DFT results

crystal & space group & case & observed & functional & cell volume per atom [A^3/atom] \\
\hline
chalcopyrite MgSiP2 & - & - & volume 20.65 Å³/atom (diffraction) & r2SCAN meta-GGA & 20.8 \\
Pd2In3 & P-3m1 & -2% [11-20] uniaxial strain & - & r2SCAN meta-GGA & 19.8 \\
Cd2Pb2SeTe3 & R3m & - & - & PET-OMAD-S (machine-learned potential) & 37.9 \\
Pb4CdSTe4 & R-3m & at 8 GPa & - & DFT (PBEsol) & 26.9 \\
Co5PtCu6 & P-62m & - & - & DFT (PBEsol) & 11.3 \\
Li2TeI4Br2 & C2 & - & - & rVV10 & 32.9 \\
YScCu2Ga2 & P-3m1 & at 9 GPa & - & vdW-DF-cx & 16.2 \\
BaZnO2 & P3121 & - & volume 16.84 Å³/atom (diffraction) & DFT (PBEsol) & 16.5 \\
LaAuSO2 & P21 & - & - & HSE06 hybrid DFT & 20.5 \\
Mg2GeO4 & Imma & at 16 GPa & Mg2GeO4 (Fd-3m) at ambient pressure: volume 10.01 Å³/atom (diffraction) & MACE-MPA-0 (machine-learned potential) & 9.7 \\
SrCaCl4 & P4/mmm & (1+1) SL & - & PET-MAD-S 1.6 (machine-learned potential) & 26.7 \\
Ba2TiSnO6 & Fm-3m & at 3 GPa & - & PET-OMat-S (machine-learned potential) & 13.6 \\
L10 VPt & - & (001) biaxial strain, ε = +2% & unstrained VPt (P4/mmm): volume 14.08 Å³/atom (diffraction) & PET-OMat-S (machine-learned potential) & 14.6 \\
Sn3Pb3S2Se4 & C2 & - & - & PET-OMAD-S (machine-learned potential) & 26.4 \\
Al5PBi2Sb2 & R3m & (0001) biaxial strain, ε = -0.8% & - & DFT-LDA & 27.7 \\
LiSbTe2 & R-3m & - & - & r2SCAN meta-GGA & 28.7 \\
Lu5ScWO12 & P1 & - & - & DFT (PBEsol) & 12.4 \\
CsPbBr3 & I4/mcm & - & CsPbBr3 (Pnma): volume 39.66 Å³/atom (293 K, diffraction) & DFT (PBEsol) & 39.2 \\
NaSc2BiO6 & R3 & at 4 GPa & - & SevenNet-0 (machine-learned potential) & 12.7 \\
BaC2 & C2/c & - & - & PET-MAD-S 1.6 (machine-learned potential) & 23.5 \\
Mg2Zn3CdO6 & P1 & - & - & DFT (PBEsol) & 12.4 \\
Ba4SiGeS4Se4 & Pm & +0.75% [010] uniaxial strain & - & MACE-MPA-0 (machine-learned potential) & 30.6 \\
Co4Ni4AsP3 & I4mm & at 2.5 GPa & - & DFT (PBEsol) & 11.0 \\
InAlN2 & R3m & - & - & PBEsol+D3 & 12.9 \\